First-principles data

According to PET-OMAD-S (machine-learned potential), Mg3BN3 (P4/mmm) has an atomic volume of 10.7 Å³ per atom. When Mg3BN3 (P63/mmc) is measured, the volume is 12.46 Å³/atom (diffraction).
At the GGA-PBEsol level, ZrCo2P2 (P-3m1) (at 4.5 GPa) shows an atomic volume of 13.4 Å³ per atom.
At the r2SCAN+SOC level, VReP2 (#164) shows an atomic volume of 13.5 Å³ per atom.
According to vdW-DF-cx, AuAgSn4 (#10) has an atomic volume of 25.7 Å³ per atom.
At the rev-vdW-DF2 level, indium monosulfide (#216) shows an atomic volume of 30.7 Å³ per atom. Measurements on InS (Pnnm) find a volume of 23.29 Å³/atom (diffraction).
At the HSE06 level, hcp iron ((11-20)-plane biaxial strain: -0.75%) shows an atomic volume of 9.5 Å³ per atom. In experiments on unstrained Fe (Im-3m), the volume is 11.77 Å³/atom (300 K, diffraction).
According to GGA-PBEsol, Zr2N2Se (#194) ((0001)-plane biaxial strain: +1%) has an atomic volume of 15.1 Å³ per atom.
According to r2SCAN+rVV10, ScNi4Sb (#216) has an atomic volume of 13.2 Å³ per atom.
At the SevenNet-0 (machine-learned potential) level, La4O4TeS (Cmmm) shows an atomic volume of 21.3 Å³ per atom.
According to LDA, ordered MgS0.25Se0.5Te0.25 (#25) has an atomic volume of 26.1 Å³ per atom.
At the PET-OMAD-S (machine-learned potential) level, ordered CuIn0.5Ga0.5S2 (#82) shows an atomic volume of 19.5 Å³ per atom.
According to r²SCAN, TaIrRhZn (I-4m2) (-0.75% uniaxial strain along [001]) has an atomic volume of 14.6 Å³ per atom.
At the PET-OMAD-S (machine-learned potential) level, RbY2TlS4 (#187) shows an atomic volume of 25.7 Å³ per atom.
At the HSE06 level, CdLuAsS (#160) shows an atomic volume of 29.0 Å³ per atom.
According to GGA-PBEsol, AgAl4 (#166) (+2% strain applied along the [11-20] axis) has an atomic volume of 16.4 Å³ per atom.
At the HSE06+D3(BJ) level, Ba4AgAs (#10) shows an atomic volume of 48.3 Å³ per atom.
At the GGA-PBEsol level, B2 TiCo shows an atomic volume of 12.7 Å³ per atom.
According to PET-MAD-S 1.6 (machine-learned potential), A15 V3Sn (#223) has an atomic volume of 15.0 Å³ per atom. Experiment gives V3Sn (Pm-3n) a volume of 15.44 Å³/atom (diffraction).
At the SevenNet-0 (machine-learned potential) level, MgScNO (#51) shows an atomic volume of 12.6 Å³ per atom.
According to HSE06, Ga4BAs5 (R3m) (-1% uniaxial strain along [11-20]) has an atomic volume of 20.9 Å³ per atom.
At the HSE06 level, Ta2VC (#194) shows an atomic volume of 14.0 Å³ per atom.
According to MS-B86bl, CsLiMnTe2 (#119) ((001)-plane biaxial strain: +0.8%) (remark: not the ground state) has an atomic volume of 35.2 Å³ per atom.
At the PET-MAD-S 1.6 (machine-learned potential) level, La2Pt4ZnAg3 (#21) shows an atomic volume of 20.4 Å³ per atom.
At the PET-OMat-S (machine-learned potential) level, ordered KMgP0.5Sb0.5 (#99) shows an atomic volume of 29.0 Å³ per atom.